r2SCAN0 run on orthorhombic Li2CdPbO4 [Imma, orthorhombic], Imma order with 46% unlike pairs (remark: doubtful: it includes the strain energy of another functional's geometry) finished: energy relative to the P2/m order = 10.61 meV/atom
HSE06 run on rhombohedral Hg3Be2S5 [R3m, rhombohedral], -1% uniaxial strain along [0001] finished: calculated smallest direct gap = 1.122 eV
PBEsol run on tetragonal MgLi2GeS4 [I-42m, tetragonal], on the lattice of MgLi2SnS4 finished: bulk modulus = 33 GPa
v2-sregTM run on monoclinic Al6As5Sb [Pm, monoclinic] (remark: doubtful) finished: mean electron effective mass = 0.32 m_e
HSE06 run on tetragonal YScZnIn [P42/mmc, tetragonal] finished: density of states within about 0.4 eV of the Fermi level = 0.505 states/eV per atom
SCAN run on rhombohedral Al5B2P2As5 [R3m, rhombohedral] finished: hole mass (harmonic mean over directions) = 0.322 m_e
r2SCAN+D3(BJ) run on monoclinic C6HBr2N3O6 [C2, monoclinic], at 1.5 GPa finished: lowest optical phonon at the zone centre (negative if imaginary) = 50.02 cm⁻¹
PET-MAD-S 1.6 (machine-learned potential) run on monoclinic Ca3Ga4Si2 [C2/m, monoclinic], -1% uniaxial strain along [100] finished: volume = 21.7 Å³/atom
LDA run on triclinic C8H12S4 [P-1, triclinic], at 3 GPa finished: hole mass (harmonic mean over directions) = 2.302 m_e
r2SCAN+D3(BJ) run on rhombohedral SnSe2 [R3m, rhombohedral], at 0.5 GPa finished: volume = 24.6 Å³/atom; vs lab value: SnSe2 (P-3m1) at ambient pressure: volume = 25.64 Å³/atom (diffraction)
vdW-DF2 run on tetragonal Sc5Co4Pd [P4/mmm, tetragonal], -3% biaxial strain in the (001) plane finished: density of states within about 0.2 eV of the Fermi level = 0.402 states/eV per atom
PET-MAD-S 1.6 (machine-learned potential) run on cubic LiAg3HfTe4 [P-43m, cubic] finished: bulk modulus = 30 GPa
evGW0@r2SCAN run on SbGa3Se4Te2 [Cm] finished: calculated band gap = 1.51 eV
HSE06 run on orthorhombic WMoAuAl5 [Pmm2, orthorhombic] finished: lowest optical phonon at the zone centre (negative if imaginary) = 80.22 cm⁻¹
HSE06 run on orthorhombic KRhGeS4 [Imma, orthorhombic] (remark: doubtful) finished: mean electron effective mass = 0.85 m_e
LDA run on Hg4Mg2SeTe5 [Cm] finished: volume = 32.8 Å³/atom